Calculations on HfFe2 in Fd-3m with PBEsol yield an average DOS within approximately ±0.2 eV of the Fermi level of 0.828 states/eV per atom, an electron spin polarization in an energy window around E_F of -4.65 % and a largest on-site spin moment of 1.709 μ_B. With MACE-MPA-0 (machine-learned potential), we obtain for Ti3Se5 in C2/c a lowest zone-center optical phonon frequency (negative if imaginary) of 55.38 cm-1. Calculations on moissanite-6H (SiC) (under +5.4% shear between [11-20] and [1-100]) with TM yield a theoretical VBM–CBM gap of 1.43 eV. Measurements on unstrained SiC (6H, P63mc) find a band gap of 3.03 eV (300 K). With PBEsol+SOC, we obtain for WC-type MoP ((11-20) biaxial strain, ε = -1%) an average volume per atom of 14.0 Å³/atom. As measured, unstrained MoP (P-6m2) has a volume of 14.35 Å³/atom (diffraction). Calculations on ordered Zr0.75Ti0.25Sb in P-6m2 (P-6m2 chemical order, 0% hetero-pairs) with r2SCAN yield a formation energy per atom of -0.72 eV atom⁻¹. Calculations on Gd4NiIn6Ga6 in Im-3m with PBE+U yield a formation energy per atom of -0.43 eV atom⁻¹. With BLYP, we obtain for Ga7N3As4 in R3m an average DOS within approximately ±0.4 eV of the Fermi level of 0.069 states/eV per atom. With r2SCAN, we obtain for YNiCu in Pmma an average DOS within approximately ±0.2 eV of the Fermi level of 0.624 states/eV per atom. Calculations on La4GeAsTe2 in P2/m with PET-MAD-S 1.6 (machine-learned potential) yield a Voigt–Reuss–Hill shear modulus of 31.31 GPa, a Young's modulus (Voigt–Reuss–Hill average) of 78.18 GPa, a Poisson's ratio from the Hill-averaged bulk and shear moduli of 0.248, a longitudinal wave velocity of the polycrystalline aggregate of 3.904 km/s, a shear sound speed (polycrystalline) of 2.259 km/s and a θ_D from the mean sound velocity of 234.1 K. Calculations on T′-La2CuO4 in I4/mmm ((100) biaxial strain, ε = -0.8%) with optB88-vdW yield a theoretical VBM–CBM gap of 0.00 eV. With PBEsol, we obtain for ZnSc2SnO6 in R3 a lowest zone-center optical phonon frequency (negative if imaginary) of 114.6 cm-1, a one-third of the trace of the high-frequency dielectric tensor of 4.731, an isotropically averaged refractive index n(λ → ∞) of 2.175 and a birefringence (n_e − n_o) of -0.058. Calculations on Cu2HgSnTe4 in Ama2 with LDA (remark: doubtful: it includes the strain energy of another functional's geometry) yield a formation energy per atom of -0.09 eV atom⁻¹.